[r2SCANh] FeSeSN3Cl2 [P-1]: net magnetic moment μ = 0.4 μ_B/atom
[rev-vdW-DF2] rhombohedral In2O [R-3m] (remark: doubtful: it relaxed to a cell whose proportions differ from the given one's by over 8%): V/N = 20 Å³/atom
[rVV10] monoclinic C6H6BrN [P21/m], under an applied pressure of 3 GPa: V/N = 9 Å³/atom [experiment: C6H6BrN (P21/m) at ambient pressure: volume = 11.43 Å³/atom (120 K, diffraction)]
[HSE06] hexagonal AuPd5Ge3 [P63/mcm], under an applied pressure of 2.5 GPa: D(E) averaged from about 0.4 eV below to about 0.4 eV above EF = 0.294 states/eV per atom
[HSE06] rhombohedral FePbC2O6 [R-3m]: calculated band gap = 2.2 eV
[r2SCAN-L] orthorhombic Al2Ga3Zr3 [Pmmm], (100) biaxial strain, ε = +1.5%: V/N = 18 Å³/atom
[PBEsol] monoclinic TiPbBaSe4 [P21/m]: calculated band gap = 1.6 eV
[rev-vdW-DF2] Hf3Ti2Se9Te [P3m1]: cell length a = 3.679 Å, lattice parameter c = 31.00 Å, density = 6.716 g/cm³, average nearest-neighbor distance = 2.640 Å, shortest bond length from Ti to its first coordination sphere = 2.541 Å, longest Ti–neighbour distance in the first coordination sphere = 2.806 Å
[r2SCAN] orthorhombic Fe5Ge2 [Ibam] (remark: doubtful: it relaxed to a cell whose proportions differ from the given one's by over 8%): V/N = 13 Å³/atom
[r2SCAN] Sr2LaTaO6 [R-3], on the lattice of Ca2LaTaO6: elastic stiffness constant C11 = 253.9 GPa, elastic stiffness constant C12 = 189.6 GPa, elastic stiffness constant C13 = 111.6 GPa, elastic stiffness constant C33 = 206.1 GPa, elastic stiffness constant C44 = -49.92 GPa
[GFN1-xTB (tight binding)] rhombohedral Bi3SbSeTe5 [R3m], under an applied pressure of 1 GPa: V/N = 29 Å³/atom
[r2SCAN] monoclinic Al4Ga2P3As3 [Pm], (001) biaxial strain, ε = -1.5%: cell length a = 6.718 Å, cell parameter along the b axis = 3.879 Å, lattice parameter c = 9.717 Å, density = 3.706 g/cm³, average nearest-neighbor distance = 2.373 Å, shortest bond length from Al to its first coordination sphere = 2.349 Å
[PET-MAD-S 1.6 (machine-learned potential)] cubic PbCd3S4 [Pm-3m]: bulk modulus = 66 GPa
[PBEsol] tetragonal Mo5WTa2 [I4/mmm]: E_form = -0.1 eV atom⁻¹
[r2SCAN] rhombohedral Mo2NbTiO6 [R3]: density = 6.409 g/cm³, average nearest-neighbor distance = 2.028 Å, cell length a = 5.000 Å, lattice parameter c = 15.39 Å, average Nb-site bond length (6 nearest neighbors) = 2.155 Å
[HSE06] tetragonal YSb2 [P4/nmm]: E_form = -0.8 eV atom⁻¹
[r2SCAN] trigonal Ag2TlRbTe2 [P-3m1], P-3m1 configuration, 62% heteroatomic pairs: E_form = -0.5 eV atom⁻¹
[PET-OMat-S (machine-learned potential)] WRu2Co [R-3m]: elastic stiffness constant C44 = 106.9 GPa, νH = 0.297, longitudinal wave velocity of the polycrystalline aggregate = 5.432 km/s, vt (polycrystal) = 2.918 km/s, Debye temperature (elastic) = 403.5 K
[OFR2] tetragonal Ag5Co4Nb [P4/mmm]: D(E) averaged from about 0.2 eV below to about 0.2 eV above EF = 0.655 states/eV per atom, spin polarisation of the electronic states near the Fermi level = -44.71 %, maximum site-projected spin moment = 1.870 Bohr magnetons
[PBEsol] orthorhombic Pd2Co [Immm], (001) biaxial strain, ε = +0.75%: orbital part of the moment on the most strongly magnetic element = 0.101 Bohr magnetons, strain energy per atom = 1.531 meV atom⁻¹, average in-plane stress (σxx + σyy)/2 (tensile > 0) = 2.453 GPa
[SOGGA] monoclinic HfCs2F4Br2 [C2/m], (001) biaxial strain, ε = +1%: calculated minimum vertical band gap = 4.990 eV
[SCAN] triclinic Pd2Si5GeP4 [P1], -4.5% uniaxial deformation along [010], cell otherwise fixed: calculated minimum vertical band gap = 1.165 eV
[r2SCAN] monoclinic Al2Au2SeS3 [C2]: lowest ω_opt(Γ) (< 0 if imaginary) = 38.09 cm⁻¹
[MGGAC] monoclinic HgMnF2 [C2/m]: maximum site-projected spin moment = 4.641 Bohr magnetons
[PBEsol] cubic Cd4Te3Se [P-43m], (001) biaxial strain, ε∥ = +1.6%, ε⊥ = 0: hole effective mass (harmonic mean over directions) = 0.128 m_0, strain energy per atom = 4.290 meV atom⁻¹, average in-plane stress (σxx + σyy)/2 (tensile > 0) = 1.412 GPa
[PET-OMat-S (machine-learned potential)] CuGaF4 [P-43m], at 4 GPa: V/N = 14 Å³/atom
[WC] orthorhombic Sn4Ca2Eu [Immm]: D(E) averaged from about 0.2 eV below to about 0.2 eV above EF = 0.644 states/eV per atom, spin polarisation of the electronic states near the Fermi level = 30.27 %, maximum site-projected spin moment = 6.796 Bohr magnetons
[r2SCAN] tetragonal Zn3Co4Mg [P4/mmm]: D(E) averaged from about 0.2 eV below to about 0.2 eV above EF = 0.690 states/eV per atom, spin polarisation of the electronic states near the Fermi level = -58.58 %, maximum site-projected spin moment = 1.726 Bohr magnetons
[MN15] BaAs2H8 [C2/m]: calculated minimum vertical band gap = 3.655 eV
[PBEsol] trigonal Zn2CdSeTe2 [P3m1], uniaxial strain ε = +1.5% along [11-20]: calculated band gap = 0.1 eV
[HSE06+D3(BJ)] monoclinic C4HN5 [P21/c], (010) biaxial strain, ε∥ = +2.4%, ε⊥ = 0: calculated minimum vertical band gap = 5.314 eV
[r2SCAN] trigonal Al2Ti6O [P-3m1], under an applied pressure of 6 GPa: cell length a = 5.706 Å, lattice parameter c = 4.615 Å, density = 4.558 g/cm³, average nearest-neighbor distance = 2.235 Å, shortest bond length from Ti to its first coordination sphere = 2.077 Å, longest Ti–neighbour distance in the first coordination sphere = 2.077 Å